DFT results

When wurtzite HgTe (in the CdTe lattice) is calculated with PET-OMAD-S (machine-learned potential), the elastic constant C44 is 9.18 GPa, the isotropic Poisson ratio (VRH) is 0.384, the longitudinal wave velocity of the polycrystalline aggregate is 2.632 km s⁻¹, the aggregate shear-wave velocity V_S is 1.141 km s⁻¹ and the θ_D^el is 118.2 K. In experiments on unstrained HgTe (F-43m), the Poisson's ratio is 0.344 (isotropic average of measured elastic constants), the longitudinal speed of sound is 2.76 km/s (298 K) and the Debye temperature is 141.5 K.